First-principles data

We ran PBEsol on orthorhombic ordered Ba0.5Sr0.5TiO3 (Amm2) (at a pressure of 6 GPa) and found that its calculated smallest direct gap is 2.056 eV. Experimentally, Ba0.5Sr0.5TiO3 (alloy, Pm-3m) has a smallest direct gap of 3.96 eV (film, optical transmittance).
When 2H-gallium(II) sulfide ((0001) plane strained biaxially by -2.25%) is calculated with GW (G₀W₀@PBE), the calculated smallest direct gap is 3.356 eV. As measured, unstrained GaS (P63/mmc) has a smallest direct gap of 2.83 eV (single crystal, 298 K, peak position, possibly excitonic, reflection peak).
We ran PBE on hexagonal ordered YIn0.5Ga0.5O3 (P-6m2) (+1.2% shear deformation between [11-20] and [0001]) and found that its mean electron effective mass is 0.37 m_e.
We ran PBE+D3(BJ) on monoclinic ordered W0.5Mo0.5Se2 (P2_1/m) and found that its lattice constant a is 5.909 Å, its lattice constant b is 3.280 Å, its lattice constant c is 12.62 Å, its density is 8.116 g/cm³, its mean distance to the nearest neighbour is 2.543 Å and its β of the conventional cell is 94.70 °.
We ran PBEsol on monoclinic ordered Ge0.25Si0.75O2 (C2) (uniaxial strain ∥ [010]: -0.5%) and found that its energy relative to the unstrained cell is 0.141 meV/atom and its uniaxial stress, positive in tension is -0.226 GPa.
When monoclinic PdCu5 (C2/m) ((010) plane strained biaxially by +1.6%) is calculated with PBE, the lattice constant a is 13.59 Å, the lattice constant b is 2.644 Å, the lattice constant c is 4.549 Å, the density is 9.071 g/cm³, the mean distance to the nearest neighbour is 2.593 Å and the shortest distance from Pd to its first shell of neighbours is 2.631 Å.
When B1 lithium chloride ((001) plane strained biaxially by +1%) is calculated with r²SCAN, the energy relative to the unstrained cell is 0.666 meV/atom and the mean in-plane stress, positive in tension is 0.624 GPa.
We ran r²SCAN on orthorhombic WSe3 (tungsten triselenide) (Imma) and found that its density of states within about 0.2 eV of the Fermi level is 0.514 states/eV per atom.
We ran r²SCAN on triclinic ordered Hf0.75Zr0.25O2 (P1) ((001) plane strained biaxially by -0.75%) and found that its lattice constant a is 4.987 Å, its lattice constant b is 5.016 Å, its lattice constant c is 5.265 Å, its density is 9.516 g/cm³, its mean distance to the nearest neighbour is 2.050 Å and its shortest distance from Hf to its first shell of neighbours is 2.014 Å.
We ran PBE on cubic K2ReI6 (potassium hexaiodorhenate(IV)) (Fm-3m) (remark: not the ground state; doubtful) and found that its largest spin moment on one atom is 2.316 μB.
We ran PBEsol on rhombohedral ordered Na0.75Li0.25Cl0.75I0.25 (R3m) ((0001) plane strained biaxially by +1%) and found that its strain normal to the (0001) plane is -0.815 %.
We ran PBEsol on tetragonal HfCo4Al8 (I4/mmm) ((110) plane strained biaxially by +4.5%) and found that its volume is 14.3 Å³/atom.
We ran PET-OMAD-S (machine-learned potential) on trigonal TiTaW2 (P-3m1) (ε = +2% along [11-20], all other strain components zero) and found that its energy relative to the unstrained cell is 5.128 meV/atom and its uniaxial stress, positive in tension is 5.040 GPa.
When tetragonal ordered InP0.5Sb0.5 (P-4m2) (same cell size and shape as In2AsSb) is calculated with LDA, the lowest optical phonon at the zone centre (negative if imaginary) is 38.50 cm⁻¹.
When geikielite (magnesium metatitanate) (at a pressure of 2.5 GPa) is calculated with PBEsol (remark: without LO-TO splitting), the highest zone-center phonon frequency is 712 cm-1. When MgTiO3 (R-3) at ambient pressure is measured, the highest zone-centre phonon is 714 cm⁻¹ (powder, 293 K, Raman spectroscopy).
When a two-dimensional crystal of ordered W0.25Mo0.75S0.25Se1.75 (-1% in-plane biaxial strain) is calculated with LAK (remark: doubtful), the electron affinity is 3.98 eV.
When hexagonal TaHfC2 (P6_3mc) is calculated with PET-MAD-S 1.6 (machine-learned potential) (remark: doubtful: it relaxed to a cell whose proportions differ from the given one's by over 8%), the elastic constant C44 is 89.16 GPa, the Poisson's ratio (Hill average) is 0.340, the longitudinal speed of sound in a polycrystal is 5.093 km/s, the transverse speed of sound in a polycrystal is 2.505 km/s and the elastic Debye temperature is 341.0 K.
We ran PBEsol on cryolite-type sodium hexafluoroyttrate (P2_1/c) and found that its formation energy is -3.28 eV/atom.
When orthorhombic Mg2AuIn (Pmm2) ((010) plane strained biaxially by +1%) is calculated with PBE, the volume is 21.4 Å³/atom.
When tetragonal PbCdSe2 (I4/mcm) is calculated with r²SCAN, the formation energy is -0.57 eV/atom.
When monoclinic InGa2Al3As6 (Pm) (+4.5% shear deformation between [010] and [001]) is calculated with PBEsol, the mean distance to the nearest neighbour is 2.466 Å, the shortest distance from In to its first shell of neighbours is 2.570 Å and the longest distance from In to its first shell of neighbours is 2.608 Å.
We ran LDA+U on spinel manganese thiochromite (remark: not the ground state) and found that its net magnetic moment is 1.57 μB/atom. Experimentally, it has a saturation moment per atom of 0.1857 μB (powder, 4.2 K, magnetisation).
We ran PBEsol on tetragonal La2ScRuO6 (P4/mmm) (at a pressure of 6 GPa) (remark: doubtful) and found that its largest spin moment on one atom is 0.411 μB.
When Mg3MnO4 (C2/m) (-0.75% uniaxial strain along [001]) is calculated with PET-OMat-S (machine-learned potential), the volume is 10.1 Å³/atom.